DFT results

Compound & Space group & Case & Method & Remark & Result & experiment \\
\hline
Nb₇Mn₃Si₈ & Cmmm & - & DFT (PBE) & - & average volume per atom 15.1 Å^3/atom & - \\
ordered Hf₀.₅Zr₀.₅Ge₀.₅Si₀.₅O₄ & I4̄ & +1.6% biaxial strain in the (001) plane & DFT (PBE) & doubtful & direction-averaged hole mass m_h (harmonic mean) 1.571 m₀ & - \\
ordered Mg₀.₅Zn₀.₅O & R3m & - & DFT (PBE) & - & average volume per atom 12.4 Å^3/atom & - \\
C40 VSi₂ & P6₂22 & - & PET-OMAD-S (machine-learned potential) & - & average volume per atom 12.4 Å^3/atom & volume 12.82 Å³/atom (diffraction) \\